Calculated properties

mBJ run on tetragonal perovskite lead titanate, +1.5% biaxial strain in the (100) plane finished: calculated direct band gap = 2.918 eV
GGA-PBEsol run on AlScIn2N4 in No. 160, +1% biaxial strain in the (0001) plane, other dimensions held finished: calculated direct band gap = 1.563 eV
AM05 run on HgCd2S2Se in No. 156 (remark: doubtful: the differences between the cells may be largely numerical noise or rounding) finished: calculated direct band gap = 0.156 eV
HSE06@PBE run on h-boron nitride in No. 194, +1.5% uniaxial strain along [1-100] finished: calculated direct band gap = 4.777 eV; vs observed: BN (hexagonal (h-BN), P63/mmc): smallest direct gap 6.4 eV (film, 300 K, photocurrent spectroscopy)
r2SCAN+rVV10 run on AlIn6As7 in No. 119, -4.5% uniaxial strain along [110] finished: calculated direct band gap = 0.258 eV
GGA-PBE run on GaTiTaO6 in P42nm, at 5 GPa finished: calculated direct band gap = 1.818 eV
HSE run on Pb5SSeTe3 in No. 107, -0.8% uniaxial strain along [001] finished: calculated direct band gap = 0.876 eV
r²SCAN run on GeTiO4 in P321 finished: calculated direct band gap = 4.348 eV
HSE run on InGaAlP3 in P3m1 finished: calculated direct band gap = 1.699 eV
HSE06@PBE run on rocksalt zinc oxide finished: calculated direct band gap = 3.399 eV; vs observed: ZnO (P63mc): band gap 3.37 eV (300 K)
DFT-LDA run on NaCl-type cesium chloride, on the lattice of CsBr finished: calculated direct band gap = 4.404 eV; vs observed: unstrained CsCl (Pm-3m): band gap 8.4 eV (approximate, exciton absorption not clearly separated, optical absorption)
HSE06@PBE run on Mo2W2S3Se5 in No. 6, +2.4% biaxial strain in the (001) plane, other dimensions held finished: calculated direct band gap = 1.657 eV